First-principles data

| Crystal | Symmetry | Case | Functional | Remark | Calculated min. direct gap [eV] | measured |
|---|---|---|---|---|---|---|
| hexagonal trisodium phosphide | No. 194 | - | DFT (PBEsol) | - | 0.442 | - |
| CdZnO2 | P3m1 | +4.5% biaxial strain in the (0001) plane, other dimensions held | LAK | - | 0.499 | - |
| AlGaO3 | No. 148 | pressurized to 8 GPa | PBE+D3(BJ) | - | 4.261 | AlGaO3 (alloy, R-3c): band gap = 6.45 eV (film, XPS energy-loss onset) |
| orthorhombic Sb2Se3 | Pnma | +2% biaxial strain in the (100) plane | vdW-DF | - | 1.018 | unstrained Sb2Se3 (Pnma): smallest direct gap = 1.22 eV |
| HfZrSe4 | P-3m1 | +1% biaxial strain in the (0001) plane | hybrid DFT (HSE06) | - | 1.640 | - |
| Al2GaInO6 | No. 146 | +1.2% (0001) biaxial strain | PBE0@PBE | - | 5.263 | - |
| Al2PAs | No. 160 | +0.75% (0001) biaxial strain | HSE06@PBE | - | 2.789 | - |
| trigonal elemental selenium | - | uniaxially strained by +1.6% along [11-20] | DFT (LDA) | - | 0.423 | unstrained Se (P3221): smallest direct gap = 1.95 eV (at an unstated temperature) |
| W2MoSe6 | - | sheet | SCAN | - | 1.706 | - |
| In2YLaO6 | No. 156 | - | GW (G0W0@PBE) | - | 2.614 | - |
| MgTiO3 | R3c | on the lattice of MgSiO3 | PBE+U | - | 4.174 | unstrained MgTiO3 (R-3): band gap = 3.7 eV (298 K) |
| TiSiO4 (titanium orthosilicate) | No. 216 | - | DFT (r2SCAN) | - | 4.774 | - |
| SnZrBa2O6 | No. 123 | - | hybrid DFT (HSE06) | - | 3.950 | BaZr0.5Sn0.5O3 (alloy, Pm-3m): band gap = 4.2 eV (UV-vis diffuse reflectance at room temperature) |
| VCaAsO6 | No. 8 | - | PBE0 | - | 4.724 | - |
| defect chalcopyrite cadmium indium telluride | - | - | WC | - | 0.759 | smallest direct gap = 1.25 eV |
| NaGe2N3 | No. 36 | uniaxially strained by -2.25% along [010] | HSE06@PBE | - | 3.813 | - |
| AgKBrI | No. 160 | pressurized to 1.5 GPa | HSEsol | - | 3.338 | - |
| CaTiO2S | P4/mmm | - | MS2 | - | 1.646 | - |
| SnCd4SiO8 | No. 216 | - | PBE+D3(BJ) | - | 0.550 | - |
| Pb4S3Se | No. 166 | uniaxially strained by -0.8% along [0001] | PBE0 | - | 1.450 | - |
| 19H-carborundum | - | uniaxially strained by +1.5% along [0001] | HSE06@PBE | - | 4.144 | unstrained SiC (3C, F-43m): smallest direct gap = 6.0 eV (298 K) |
| rhombohedral caesium germanium chloride | No. 160 | -1.5% (0001) biaxial strain | HSE06@PBE | - | 2.683 | - |
| HgLiP | No. 216 | +3% equibiaxial strain in (111), other strain components zero | LDA (VWN)+SOC | doubtful: the gap is so narrow that the bands may be crossed or inverted | 0.026 | - |
| vacancy-ordered double perovskite cesium hexaiodotellurate | - | uniaxially strained by -1% along [111] | DFT (LDA) | - | 1.320 | - |